| Crystal | Symmetry | Case | Functional | Theoretical electronic band gap [eV] | experimental value |
|---|---|---|---|---|---|
| ordered Cd0.5Zn0.5S | No. 115 | +2% uniaxial strain along [110], other dimensions held | hybrid DFT (HSE06) | 2.28 | - |
| F6 O4 Pb1 Zr3 | No. 225 | at 16 GPa | HSE06@PBE | 3.86 | - |
| N1 Si1 Ta1 Zr1 | No. 160 | on the lattice of ZrVSiN | WC | 0.00 | - |
| Hf1 Mo1 O8 Ti2 | No. 89 | - | DFT-PBE | 0.00 | - |
| ordered Cd0.875Zn0.125S | No. 156 | +0.8% biaxial strain in the (11-20) plane | HSE06@PBE | 2.11 | - |
| BaZnOS | Cmcm | +3.6% biaxial strain in the (100) plane, other dimensions held | PBE0@PBE | 4.29 | unstrained BaZnOS (Cmcm): band gap 3.9 eV (powder, diffuse reflectance) |
| S3 Se5 Sn3 Zr1 | No. 156 | - | HSE03 | 0.97 | - |
| Na3As-type Li3P | - | +3% biaxial strain in the (0001) plane, other dimensions held | GW (G0W0@PBEsol) | 1.60 | - |
| Cd3 S1 Se5 Zn3 | No. 156 | - | optB88-vdW | 0.58 | - |
| Mg1 O3 Zn2 | No. 44 | -1.6% biaxial strain in the (001) plane | DFT (LDA) | 1.66 | Mg1 O3 Zn2 (alloy, P63mc): band gap 3.99 eV (film, optical transmission) |
| B2AlAs3 | P3m1 | - | hybrid DFT (HSE06) | 0.55 | - |
| Sn2CdS3 | P-3m1 | on the lattice of Sn2GeS3 | DFT-PBE | 0.16 | - |